{"formula": "MoSi2-type Ti2Pd", "sg": "I4/mmm, #139", "xc": "PBEsol", "remark": "without LO-TO splitting", "ω_max(Γ) [cm^-1]": 317}
{"formula": "HfSc2B6", "sg": "P6/mmm", "xc": "HSE12", "remark": "without LO-TO splitting", "ω_max(Γ) [cm^-1]": 849}
{"formula": "In4P3Bi", "sg": "Amm2, #38", "xc": "SOGGA", "remark": "without LO-TO splitting", "ω_max(Γ) [cm^-1]": 302}
{"formula": "L12 NbRu3", "case": "(111) in-plane biaxial strain of -2.4%", "xc": "LDA", "remark": "without LO-TO splitting", "ω_max(Γ) [cm^-1]": 248}
{"formula": "tetragonal rutile SnO2", "case": "4.5 GPa", "xc": "LDA", "remark": "without LO-TO splitting", "ω_max(Γ) [cm^-1]": 775, "lab value": "SnO2 (rutile (cassiterite), P42/mnm) at ambient pressure: highest zone-centre phonon 773 cm⁻¹ (Raman)"}
{"formula": "TiGeO4", "sg": "I4_1/a, #88", "xc": "HSE06", "remark": "without LO-TO splitting", "ω_max(Γ) [cm^-1]": 827}
{"formula": "Hf2V2N3", "sg": "I4/mmm", "xc": "PBEsol", "remark": "without LO-TO splitting", "ω_max(Γ) [cm^-1]": 749}
{"formula": "Y2AlSi2", "sg": "Immm, #71", "case": "(001) in-plane biaxial strain of +0.5%", "xc": "PET-OMAD-S (machine-learned potential)", "remark": "without LO-TO splitting", "ω_max(Γ) [cm^-1]": 380}